DFT results

Ag₃Cu₃Sn₂ in Pmm2, no. 25, -1.5% (100) biaxial strain | r2SCAN | average volume per atom: 16.3 Å^3/atom
ordered Hg₀.₂₅Zn₀.₇₅S in P3m1, no. 156 | PET-OMat-S+D3(BJ) (machine-learned potential) | average volume per atom: 20.9 Å^3/atom
GeTi₃Se₈ in P4̄m2, no. 115, at 1 GPa | LDA | average volume per atom: 20.2 Å^3/atom
palladium ditelluride in Pa3̄, no. 205, at 3 GPa | PBE | average volume per atom: 24.6 Å^3/atom; vs experiment: PdTe2 (P-3m1) at ambient pressure: volume = 23.90 Å³/atom (113 K, diffraction)
Li2NbOsSe6 in R3 | LDA | average volume per atom: 19.2 Å^3/atom
Ga3Al2Sb5 in Imm2 | PET-MAD-S 1.6 (machine-learned potential) | average volume per atom: 29.2 Å^3/atom
SnSi3C4 in Amm2, +1.6% uniaxial strain along [100] | PBEsol | average volume per atom: 11.8 Å^3/atom
silicon(IV) oxide in I4/mcm, no. 140 | PBE+D3(BJ) | average volume per atom: 12.8 Å^3/atom; vs experiment: SiO2 (P3121): volume = 12.58 Å³/atom (diffraction)
vacancy-ordered double perovskite rubidium hexachlorostannate(IV), uniaxially strained by +1.5% along [110] | PBEsol | average volume per atom: 28.9 Å^3/atom; vs experiment: unstrained Rb2SnCl6 (Fm-3m): volume = 28.94 Å³/atom (diffraction)
In3P2As in Cm | PBE | average volume per atom: 27.8 Å^3/atom
Mg₂Zn₂Si₄P₃N₅ in P1, no. 1, uniaxially strained by +1% along [100] | PBE | average volume per atom: 13.9 Å^3/atom
MgY2Se4 in P-6m2 | LDA | average volume per atom: 30.3 Å^3/atom
ordered Ba₀.₅Sr₀.₅TiO₃ in R3m, no. 160, -2% (0001) biaxial strain | PBEsol+SOC | average volume per atom: 11.9 Å^3/atom
LaYAl2O6 in R32 | SevenNet-0 (machine-learned potential) | average volume per atom: 10.8 Å^3/atom
C40 vanadium disilicide | LDA | average volume per atom: 12.2 Å^3/atom; vs experiment: volume = 12.82 Å³/atom (diffraction)
bct Sn in I4/mmm | PET-OMat-S (machine-learned potential) (remark: doubtful: it relaxed to a cell whose proportions differ from the given one's by over 8%) | average volume per atom: 27.9 Å^3/atom; vs experiment: volume = 29.51 Å³/atom (diffraction)
CuAu-ordered InGaSb2 in P-4m2, -2% uniaxial strain along [110] | PET-OMat-S (machine-learned potential) | average volume per atom: 33.0 Å^3/atom
HgZn2O3 in P3m1 | r2SCAN | average volume per atom: 13.5 Å^3/atom
LaPt3B in P6/mmm, +1.6% biaxial strain in the (0001) plane | MACE-MPA-0 (machine-learned potential) | average volume per atom: 17.4 Å^3/atom
hexagonal close-packed zinc metal, at 4 GPa | PBE+D3(BJ) | average volume per atom: 13.6 Å^3/atom; vs experiment: Zn (P63/mmc) at ambient pressure: volume = 15.21 Å³/atom (diffraction)
HfVB₂ in Pmc2₁, no. 26 | PET-MAD-S 1.6 (machine-learned potential) | average volume per atom: 11.0 Å^3/atom
NiMn in R3̄m, no. 166, -3% (0001) biaxial strain | MEAM (force field) | average volume per atom: 11.3 Å^3/atom; vs experiment: unstrained NiMn (P4/mmm): volume = 11.89 Å³/atom (diffraction)
dialuminum tritelluride in P3̄m1, no. 164, uniaxially strained by +2.4% along [112̄0] | PBE+D3(BJ) | average volume per atom: 26.8 Å^3/atom
Ga₆AlAs₇ in R3m, no. 160, uniaxially strained by +1.5% along [11̄00] | PBEsol | average volume per atom: 22.9 Å^3/atom